HfTiCSi in Pmc2_1, orthorhombic, sulfur on the carbon site, substitution level 1/8 / optB88-vdW (remark: doubtful: it includes the strain energy of another functional's geometry) / substitution energy: -0.58 eV
ordered In0.5Al0.25Ga0.25P in Cm, monoclinic, (0 1 0) surface plane, 10.1 Å thick film / r2SCAN+D4 / surface energy: 0.93 J/m2
Ti3PtSi4 in Pm, Al substituting for Si (site 2 of 4), 25% Al / PBEsol / lattice constant a: 5.127 Å / lattice constant b: 3.765 Å / lattice constant c: 6.156 Å / mean distance from the doped site to its 9 nearest neighbours: 2.649 Å / change in volume per atom: 2.396 %
Mg3CdHg2Zn2Te8 in C2 / PBE / volume: 33.9 Å³/atom
TiNbO4 in Cmmm, orthorhombic / RPBE (remark: doubtful: it includes the strain energy of another functional's geometry) / energy of formation: -2.64 eV/atom
tetragonal BaNi2As2 in I4/mmm, tetragonal / PBEsol / density of states within about 0.2 eV of the Fermi level: 0.760 states/eV per atom
B2 TiRu in Pm-3m, cubic, neutral ruthenium vacancy, in the titanium-rich limit, using a cell of 32 atoms / PBEsol / defect formation energy: 1.31 eV
PdTe2 in Pa-3, cubic / PET-OMat-S (machine-learned potential) / volume: 24.9 Å³/atom; vs experimental value: PdTe2 (P-3m1): volume 23.90 Å³/atom (113 K, diffraction)
cubic CaF2, neutral fluorine vacancy, 24-atom supercell / PBEsol / net spin moment of the cell: 1 μB / largest spin moment on one atom: 0.030 μB
IrPtSi2 in Pmc2_1, orthorhombic, (0 1 0) surface plane, 18.1 Å thick film / PBEsol / work function: 4.76 eV
NaLiSe in F-43m, cubic, (1 1 0) surface plane, 18.4 Å thick film / SCAN (remark: doubtful: it includes the strain energy of another functional's geometry) / surface energy: 0.41 J/m2
InGaAsBi in Pmm2, orthorhombic, neutral bismuth vacancy, +2.4% biaxial strain in the (100) plane ({100} in the parent tetragonal cell), 32-atom supercell / PBE / density of states within about 0.4 eV of the Fermi level: 0.210 states/eV per atom
wurtzite AlP in P6_3mc, hexagonal, (11-20) surface plane, 5.8 Å thick film / PBEsol / surface energy: 0.97 J/m2
rock-salt HfN in Fm-3m / PBE / energy of formation: -1.68 eV/atom; vs experimental value: formation enthalpy -373.6 kJ/mol (cubic, 298 K)
Pb2SnTiO6 in P4mm, tetragonal, tantalum on the tin site, substitution level 1/4 / PBEsol / lattice constant a: 5.622 Å / lattice constant c: 4.180 Å / mean distance from the doped site to its 6 nearest neighbours: 2.005 Å / change in volume per atom: 0.372 %
α-SnO in P4/nmm, tetragonal, ultrathin sheet, 1L / PBE+D3(BJ) / electron affinity: 2.36 eV; vs experimental value: SnO (P4/nmm): electron affinity 3.8 eV (printed film about 4 nm thick, UPS)
Sc2InN3 in P-3m1, trigonal, neutral lithium at an interstitial site, 48-atom supercell, referenced to the pure elements / LDA (remark: doubtful: it includes the strain energy of another functional's geometry) / defect formation energy: 1.67 eV
gamma-SnF2 in P4_12_12, tetragonal, (0 0 1) surface plane, 10.2 Å thick film / PBEsol / electron affinity: 2.65 eV
GeSi2O6 in C2, monoclinic, neutral oxygen vacancy (site 3 of 3), 36-atom supercell / PBEsol / mean outward shift of the defect site's first shell of neighbours: -0.315 Å / largest shift of a host atom: 0.526 Å
ordered Zr0.25Hf0.75O2 in P2/m, monoclinic, chlorine on the oxygen site (site 3 of 4), substitution level 1/16 / r2SCAN / lattice constant a: 4.998 Å / lattice constant b: 3.201 Å / lattice constant c: 9.961 Å / mean distance from the doped site to its 3 nearest neighbours: 2.514 Å / change in volume per atom: 4.849 %
WMoSi4 in C2/m, (100) surface, 4.1 Å film / PBE / mean distance to the nearest neighbour: 2.523 Å / distance between the film's outermost nuclei: 2.323 Å / shortest distance between two atoms: 2.493 Å
monoclinic HfO2 in P2_1/c, monoclinic, neutral hafnium vacancy, 24-atom supercell / r2SCAN / net spin moment of the cell: 4 μB / largest spin moment on one atom: 0.739 μB
CuZr2Sb3 in P-4m2, tetragonal, neutral antimony vacancy (8-fold site), 24-atom supercell, referenced to the pure elements / SevenNet-l3i5 (machine-learned potential) / defect formation energy: 2.40 eV
ordered Hf0.4Zr0.6N in C2/m, monoclinic / r2SCAN+rVV10 / density of states within about 0.4 eV of the Fermi level: 0.307 states/eV per atom